First-principles data

Formula, Symmetry, System, measured, Theory, Remark, Result
FeIr7, Fm-3m, at 10 GPa, -, HSE06, not the ground state, mean atomic volume 13.6 Å3/atom
lanthanum lutetium oxide, P3m1, pressure: 12 GPa, "LaLuO3 (Pnma): optical gap 5.6 eV (at an unstated temperature, on a single crystal)", HSE06@PBE, -, computed electronic band gap 6.13 eV
LiCa4Ga3N6, Im-3m, -, -, r²SCAN, -, theoretical density 3.418 g cm⁻³; mean distance to the closest neighbouring atom 2.027 angstrom; lattice constant a 7.648 angstrom; mean Ga-site bond distance (CN = 2) 1.713 angstrom
Mo2Se2Te4W, P-6m2, (0001) plane strained biaxially by -1.5%, -, rVV10, -, computed electronic band gap 0.71 eV
Al2CuRhTi2, P-6m2, -, -, MACE-MPA-0 (machine-learned potential), -, mean atomic volume 14.8 Å3/atom
PdSn2, Fm-3m, -1.5% uniaxial strain along [001], -, PBEsol, -, lowest optical-branch frequency at the BZ center (negative for an imaginary mode) 127.8 cm-1
Ba2CaO8V2, R-3m, -, -, AK13, -, mean electronic dielectric constant ε∞ 3.499; directionally averaged long-wavelength refractive index 1.871; signed birefringence (nε − nω) 0.040
monoclinic indium(II) selenide, C2/m, [010]–[100] shear strain: +1.12%, unstrained InSe (phase not stated): band gap 1.2 eV (approximate), HSE06+D3(BJ), -, computed electronic band gap 1.37 eV
AlBa3O5, I4/mcm, -, -, vdW-DF3-opt2, -, mean atomic volume 16.9 Å3/atom
Cs2F5K2Rb, C2/m, -, -, GW (G₀W₀@PBE), -, computed electronic band gap 8.72 eV
Ba4Hf3O10, I4/mmm, [100]–[001] shear strain: +2.25%, -, HSE06, -, lowest optical-branch frequency at the BZ center (negative for an imaginary mode) 52.26 cm-1
perovskite barium tin oxide, -, -, volume 13.87 Å³/atom (diffraction), LDA, -, mean atomic volume 13.7 Å3/atom
chalcopyrite MgSiAs2, I-42d, -1.5% biaxial strain in the (001) plane, -, r²SCAN, -, strain energy per atom 2.581 meV/atom; half-trace of the in-plane stress tensor (compression negative) -1.198 GPa
Al4SrZn3, P4/mmm, -, -, r²SCAN, -, ρ(300 K) 10.0 micro-ohm cm
BaCa3Ge8, R32, "-4.5% uniaxial strain along [0001], other dimensions held", -, mBJ, -, computed electronic band gap 0.00 eV
AgBr5Li4, R3m, -, -, LDA, -, enthalpy of formation -1.51 eV atom⁻¹
AlNbO4, F-43m, -, -, r²SCAN+D3(BJ)-ATM, doubtful, hole effective mass mh* harmonically averaged over directions 2.349 m₀
GeO6Y2Zn, R3, -, -, LDA, -, bulk modulus B0 140 GPa
Y3Co2Ga, P4/mmm, -, -, PBEsol+DMFT, -, largest long-lived d-shell local moment in the paramagnetic state 0.612 μB; maximum equal-time d-shell moment 1.544 μB; quasiparticle mass enhancement 2.221
Au2Si5Sr2Zn, Amm2, uniaxially strained by -1% along [100], -, MACE-MPA-0 (machine-learned potential), without LO-TO splitting, highest optical phonon frequency at Γ 325 cm-1
calcium tungsten oxide, I4_1/a, -, -, SevenNet-l3i5 (machine-learned potential), -, lowest optical-branch frequency at the BZ center (negative for an imaginary mode) 69.20 cm-1
Li7P, Fm-3m, -, -, PBEsol, -, enthalpy of formation -0.13 eV atom⁻¹
Al3As4Ga2P, Imm2, -, -, PET-OMAD-S (machine-learned potential), without LO-TO splitting, highest optical phonon frequency at Γ 413 cm-1
TiAuAl, P-6m2, -, -, EAM (force field), doubtful: it relaxed to a cell whose proportions differ from the given one's by over 8%, bulk modulus B0 101 GPa
RuTeZr, F-43m, -, -, LDA, -, enthalpy of formation -0.74 eV atom⁻¹
BaO3Sr2, Immm, -, -, rigid-ion Morse (force field), -, bulk modulus B0 68 GPa
HfTiMoPt, P4mm, -, -, PBEsol, -, elastic-constant Debye temperature TD 299.9 K
BaPdSb, P-6m2, constrained to the BaPdAs lattice, -, HSE06, -, average DOS within approximately ±0.2 eV of the Fermi level 0.364 states/eV per atom; mean Fermi velocity ⟨vF⟩ 7.268 10⁵ m/s
arsenic(III) selenide, C2/m, uniaxially strained by -0.5% along [010], unstrained As2Se3 (C2/m): volume 23.13 Å³/atom (diffraction), r²SCAN+D3(BJ), -, mean atomic volume 24.0 Å3/atom
beta-niobium subnitride, P-31m, -, "Nb2N (hexagonal, P63/mmc): band gap 0 eV (a metal, no gap)", rMS-RPBEl, -, computed electronic band gap 0.00 eV
Be2S3SeZn2, Pm, -, -, AM05, -, enthalpy of formation -0.78 eV atom⁻¹
Cd4Mg2SSe3Te2, P1, -, -, r²SCAN, -, "longitudinal wave speed cL in a polycrystal 3.773 km s⁻¹; speed of sound (shear waves, polycrystal) 1.796 km s⁻¹; elastic-constant Debye temperature TD 194.7 K"